Experiment gives CdSO4 (Pmn21) a volume of 12.12 Å³/atom (diffraction). Calculations on alpha-CdSO₄ with MS2 yield a volume of 12.3 Å³ per atom.

Calculations on rhombohedral CsGeBr3 (R3m) with PBE+D3 yield a volume of 34.9 Å³ per atom.

As measured, CeRu2Si2 (I4/mmm) has a = 4.197, c = 9.797 Å (body-centred tetragonal ThCr2Si2 type, diffraction). With RPBE, we obtain for CeRu₂Si₂ (I4/mmm) a lattice constant a of 4.221 Å and a lattice constant c of 9.774 Å.

When RbI (Fm-3m) is measured, the highest zone-centre phonon is 76 cm⁻¹ (film, far-infrared transmission). With vdW-DF2, we obtain for rock-salt RbI (Fm-3m) (remark: without LO-TO splitting) a highest zone-center phonon frequency of 77 cm⁻¹.

Experimentally, CeIn3 (Pm-3m) has a = 4.687 Å. With DFT-LDA, we obtain for CeIn₃ (Pm3̄m) a lattice constant a of 4.572 Å.

In the lab, Si (Fd-3m) shows a Debye temperature of 636 K (diamond-type, calorimetric). With HSE06 hybrid DFT, we obtain for diamond cubic Si (Fd3̄m) a Debye temperature of 659 K.

In experiments on Ag2GeS3 (Cmc21), the formation enthalpy is -198 kJ/mol (298 K, EMF). Calculations on Ag₂GeS₃ (Cmc2₁) with r2SCAN+D4 yield a formation energy of -0.29 eV per atom.

In the lab, MnSiO3 (P21/c) shows a bulk modulus of 102 GPa (clinopyroxene P21/c). Calculations on MnSiO₃ (P2₁/c) with optB86b-vdW, Reuss's bound, as under hydrostatic pressure yield a bulk modulus of 72 GPa.

With optB88-vdW, we obtain for NbRh3 (Pm-3m) a bulk modulus of 255 GPa.

With G₀W₀@PBE, we obtain for MgAl₂O₄ spinel (on the r2SCAN structure) a calculated least direct gap of 8.32 eV.

Experiment gives Cr5Si3 (I4/mcm) a = 9.188, c = 4.65 Å (T1 tetragonal). With RPBE, we obtain for Cr₅Si₃ (I4/mcm) a lattice constant a of 9.125 Å and a lattice constant c of 4.611 Å.

Measurements on CuBr (F-43m) find a highest zone-centre phonon of 135 cm⁻¹ (77 K, inelastic neutron scattering). Calculations on zinc-blende CuBr with MS2 (remark: without LO-TO splitting) yield a highest zone-center phonon frequency of 131 cm⁻¹.

Calculations on rhombohedral AgTaO₃ (R3c) with revTPSS yield a formation energy of -1.95 eV per atom.

In experiments on Ta3N5 (orthorhombic Ta3N5, Cmcm), the highest zone-centre phonon is 910 cm⁻¹ (film, 300 K, Raman spectroscopy). With rev-vdW-DF2, we obtain for Ta3N5 (Cmcm) (remark: without LO-TO splitting) a highest zone-center phonon frequency of 879 cm⁻¹.

Experimentally, Zn3In2S6 (P3m1) has a band gap of 2.8 eV (optical absorption). Calculations on Zn3In2S6 (P3m1) with rVV10 yield a calculated band gap of 0.00 eV.

Measurements on Ca (Fm-3m) find a bulk modulus of 17.16 GPa (298 K). Calculations on fcc Ca (Fm3̄m) with DFT (PBEsol) yield a bulk modulus of 18 GPa.

Experimentally, MoC (phase not stated) has a formation enthalpy of -28.5 kJ/mol (298.15 K). With r2SCAN+D4, we obtain for γ'-MoC a formation energy of 0.04 eV per atom.

Experiment gives ZnBr2 (I41/acd) a volume of 29.42 Å³/atom (diffraction). With vdW-DF2, we obtain for ZnBr₂ (I4₁/acd) a volume of 32.1 Å³ per atom.

As measured, HoPt2 (Fd-3m) has a = 7.591 Å (powder X-ray diffraction). With DFT (PBE), we obtain for C15 HoPt₂ a lattice constant a of 7.671 Å.

Experimentally, AlOCl (Pmmn) has a formation enthalpy of -794.8 kJ/mol (powder, 298 K, solution calorimetry). With BLYP, we obtain for AlOCl (Pmmn) (remark: it relaxed far from the starting structure) a formation energy of -2.49 eV per atom.

Experiment gives GdNi (Cmcm) a net moment of 3.6 μB/atom. With r2SCAN+rVV10, we obtain for GdNi (Cmcm) a net magnetic moment of 3.72 μB per atom.

As measured, CuMnO2 (C2/m) has a volume of 11.38 Å³/atom (diffraction). Calculations on crednerite CuMnO₂ with rVV10 yield a volume of 11.8 Å³ per atom.

Calculations on CaTi2O4-type MgCr₂O₄ with DFT-LDA yield an elastic constant C33 of 418 GPa, an elastic constant C44 of 126 GPa and an elastic constant C66 of 145 GPa.

With vdW-DF2, we obtain for hübnerite (MnWO₄) an elastic constant C33 of 241 GPa, an elastic constant C44 of 55.6 GPa and an elastic constant C66 of 25.2 GPa.

Experimentally, TlBiS2 (R-3m) has a band gap of 0.4 eV. Calculations on TlBiS₂ (R3̄m) (on the r2SCAN+rVV10 structure) with HISS yield a calculated least direct gap of 1.01 eV.

With DFT (PBE), we obtain for BaMnO₃ (P6₃mc) (remark: of the electrons alone, at long wavelengths) a refractive index of 2.38 and a birefringence of 0.786.

When Bi12SiO20 (I23) is measured, a = 10.1 Å (cubic, single crystal). With AM05, we obtain for Bi12SiO20 (I23) a lattice constant a of 10.132 Å.

Experimentally, ZnCr2Se4 (Fd-3m) has an ordered moment of 3.04 μB (for Cr, at 1.5 K, by neutron diffraction, on a powder). With r2SCANh, we obtain for ZnCr₂Se₄ (Fd3̄m) a spin moment of Cr of 2.97 μB.

In experiments on VN (Fm-3m), the Debye temperature is 527 K (NaCl type, 298 K, diffraction, X-ray Debye-Waller factors). With DFT-LDA, we obtain for rock-salt VN (Fm3̄m) a longitudinal speed of sound of 9.66 km/s, a transverse speed of sound of 5.26 km/s and a Debye temperature of 855 K.

With r2SCANh, we obtain for Pb₃(B₃O₇)(NO₃) (Pnma) a calculated band gap of 4.40 eV.

As measured, LiIn (Fd-3m) has a volume of 19.53 Å³/atom (diffraction). With optB86b-vdW, we obtain for NaTl-type LiIn a volume of 20.0 Å³ per atom.

In the lab, Re2Al (I4/mmm) shows a = 2.98, c = 9.58 Å (powder). With HSE06+D3, we obtain for Re₂Al (I4/mmm) a lattice constant a of 2.958 Å and a lattice constant c of 9.356 Å.